Simulation summary

Compound, Space group, System, experimental value, Method, Remark, Result
SiGe, P63mc, -, -, DFT (r2SCAN), -, polycrystalline shear modulus in the Voigt-Reuss-Hill approximation 63.36 GPa; isotropic Young's modulus in the Voigt–Reuss–Hill (VRH) scheme 151.9 GPa; elastic stiffness coefficient c11 175.7 GPa; elastic stiffness coefficient c12 45.41 GPa; elastic stiffness coefficient c13 29.36 GPa
Ga2In4P5As, "P3m1, trigonal", +3% uniaxial strain along [1-100], -, hybrid DFT (HSE06), -, calculated lowest direct bandgap 0.749 eV; E_strain 6.968 meV/atom; axial stress under uniaxial loading (tensile positive) 2.926 GPa
Pb2Hg3S2Te3, "Cm, monoclinic", -, -, B3PW91, -, calculated lowest direct bandgap 1.693 eV
Sn2Ir2La, "I4/mmm, tetragonal", -, -, hybrid DFT (HSE06), -, V/N 21.8 Å^3/atom
InLiCs2Cl6, "Fm-3m, cubic", -, InLiCs2Cl6 (R-3m): volume = 28.02 Å³/atom (diffraction), vdW-DF-cx, -, V/N 27.2 Å^3/atom
ordered AlP0.2As0.6Sb0.2, "Imm2, orthorhombic", Imm2 order with 40% unlike pairs, -, DFT (PBEsol), -, V/N 23.5 Å^3/atom
CdSnS, P21/m, -, -, mTASK, -, calculated band gap Eg 0.00 eV
NiPdGe2, "P4mm, tetragonal", -, -, SevenNet-l3i5 (machine-learned potential), -, softest optical mode frequency at q = 0 (negative if unstable) 80.52 1/cm
Pd5Au2Cu, I4/mmm, -, -, EAM (force field), -, V/N 15.0 Å^3/atom
Ca2Cs2H2Cl3F, "Cmcm, orthorhombic", -, -, DFT-LDA, doubtful: it includes the strain energy of another functional's geometry, E − E(Fmmm ordering) 0.342 meV/atom
VLaSrO4, "I4mm, tetragonal", -, -, DFT (PBEsol), -, DOS within ~0.4 eV of EF 0.332 states/eV per atom; electron spin polarization in an energy window around EF 59.21 %; maximum spin magnetic moment on a single atom 1.309 μ_B
ordered Zr0.5Ti2.5GaO, "Amm2, orthorhombic", -, -, HSE12s, -, calculated band gap Eg 0.00 eV
C20H16Br2, "P-1, triclinic", at 6 GPa, -, HSE06+D3, -, electron band mass 1.07 mₑ
PtNi3La4O10, "P-1, triclinic", -, -, PET-OMat-S (machine-learned potential), -, softest optical mode frequency at q = 0 (negative if unstable) 58.84 1/cm
stannite InMn2CuSe4, -, -, -, r2SCANh, -, calculated lowest direct bandgap 1.807 eV; maximum spin magnetic moment on a single atom 4.486 μ_B
Co3Cr, "Pm-3m, cubic", -, -, MACE-MPA-0 (machine-learned potential), -, E_f 0.04 eV/atom